Simulation summary

We ran DFT-r2SCAN on A-type Y2O3 in P-3m1 (remark: doubtful: it includes the strain energy of another functional's geometry) and found that its total energy with respect to the Ia-3 structure is 55.55 meV atom⁻¹.

We ran DFT (LDA) on B₃N₂P in No. 44 (+0.8% uniaxial strain along [100]) and found that its V/N is 7.5 Å^3/atom.

We ran DFT-PBEsol on L12 Fe₃Pt (+2% uniaxial strain along [001], other dimensions held) and found that its total magnetic moment per atom is 2.05 μB per atom. In experiments on unstrained Fe0.75Pt0.25 (alloy, Fm-3m), the saturation moment per atom is 2.2 μB (magnetization).

When Hf5C2Ge2Sn in R3m is calculated with rSCAN, the electronic density of states near the Fermi level (within about 0.2 eV) is 0.448 states/eV per atom.

We ran DFT-PBEsol on Zr₃TiO₈ in No. 121 and found that its V/N is 10.9 Å^3/atom.

We ran DFT-PBEsol on CoNiGeSi in No. 4 (-2% biaxial strain in the (001) plane) and found that its V/N is 11.3 Å^3/atom.

We ran DFT-PBEsol on In3AlN4 in Pm (+1.5% biaxial strain in the (100) plane) and found that its conduction-band effective mass is 0.06 mₑ.

When InBN2 in P3m1 is calculated with DFT-PBEsol, the conduction-band effective mass is 0.17 mₑ.

We ran PET-OMAD-S (machine-learned potential) on Ga₂PAs in No. 31 (remark: without LO-TO splitting) and found that its maximum zone-center phonon frequency (no LO-TO splitting) is 359 1/cm.

We ran AM05 on ScAl₂N₃ in No. 156 (+1% biaxial strain in the (0001) plane) and found that its theoretical smallest direct gap is 2.986 eV.

When SnPbSi2Ge4 in Fmm2 (-3% biaxial strain in the (001) plane) is calculated with DFT (LDA), the V/N is 23.3 Å^3/atom.

When GeSiCSn in No. 160 (+1.5% shear strain between [1-100] and [11-20]) is calculated with PET-OMAD-S (machine-learned potential), the elastic strain energy is 0.759 meV atom⁻¹ and the shear stress component is 0.927 GPa.

We ran LAK on trisodium antimonide (Na₃Sb) in No. 25 (at 2 GPa) and found that its V/N is 26.0 Å^3/atom. Experimentally, Na3Sb (P63/mmc) at ambient pressure has a volume of 29.48 Å³/atom (diffraction).

We ran PET-OMat-S (machine-learned potential) on CdZnO₂ in No. 160 (+1% uniaxial strain along [0001]) and found that its V/N is 14.6 Å^3/atom.

We ran optB86b-vdW on PdNiSi₄ in No. 166 (remark: doubtful: it includes the strain energy of another functional's geometry) and found that its ΔHf is -0.23 eV per atom.

We ran MS2 on 3C-SiC in F-43m and found that its V/N is 10.3 Å^3/atom. In experiments on it, the volume is 10.35 Å³/atom (diffraction).

When TaNb2TiN4 in R3m is calculated with DFT-PBE, the calculated density is 9.294 g/cm³, the mean NN distance is 2.176 angstrom, the lattice parameter a is 3.090 angstrom, the unit-cell edge length c is 30.52 angstrom and the ⟨dNN⟩ (Ti site, 6-fold coordination) is 2.153 angstrom.

We ran DFT-PBE on GaAlN₂ in No. 156 (-3% biaxial strain in the (0001) plane) and found that its strain perpendicular to the (0001) plane is 1.407 %.

When CaPbTi₂O₆ in No. 99 is calculated with DFT-PBE, the ε(0) is 31.3. Experiment gives Ca0.50Pb0.50TiO3 (alloy) a static permittivity of 525 (298 K, approximate, ~80 nm thick polycrystalline film).

When Sr2TiSnO6 in P4/m (-2.25% biaxial strain in the (110) plane) is calculated with rigid-ion Morse (force field) (remark: doubtful), the elastic strain energy is 12.52 meV atom⁻¹ and the average in-plane stress (tensile positive) is -7.296 GPa.

We ran PET-OMAD-S (machine-learned potential) on CdHgS₂ in No. 160 and found that its V/N is 25.0 Å^3/atom.

We ran r2SCAN+D3(BJ) on Ga₃SbTe₆ in No. 160 and found that its V/N is 28.2 Å^3/atom.

We ran DFT-PBEsol on BaSnZr₂O₆ in No. 25 and found that its V/N is 14.5 Å^3/atom.

We ran GW (G0W0 from PBE) on CsCl-type RbBr in Pm-3m and found that its theoretical bandgap is 6.32 eV. Measurements on RbBr (rocksalt, Fm-3m) find a band gap of 7.4 eV.

We ran DFT-PBEsol on Ba2ZnSb2 in Ibam (+0.5% biaxial strain in the (001) plane) and found that its elastic strain energy is 0.412 meV atom⁻¹ and its average in-plane stress (tensile positive) is 0.407 GPa.

When Hf₂NS in No. 123 is calculated with DFT-PBE, the electronic density of states near the Fermi level (within about 0.2 eV) is 0.512 states/eV per atom and the ⟨vF⟩ is 8.092 10⁵ m/s.

When IrSi in Pm-3m (at 1.5 GPa) is calculated with WC, the electronic density of states near the Fermi level (within about 0.2 eV) is 1.138 states/eV per atom and the ⟨vF⟩ is 3.458 10⁵ m/s.

When a two-dimensional structure of stannic sulfide (SnS₂) is calculated with TPSS, the theoretical bandgap is 1.71 eV.

We ran DFT-PBEsol on NiCu₂ in No. 225 and found that its V/N is 13.0 Å^3/atom.

We ran BLYP on PtCu5Al2 in R-3m (at 2 GPa) and found that its theoretical bandgap is 0.00 eV.

We ran DFT-PBEsol on TiTaAlC in No. 164 (P-3m1 order with 17% unlike pairs) and found that its theoretical bandgap is 0.00 eV.

We ran PBE+U on TbSeVO₆ in No. 163 and found that its lattice parameter a is 5.137 angstrom and its unit-cell edge length c is 9.802 angstrom.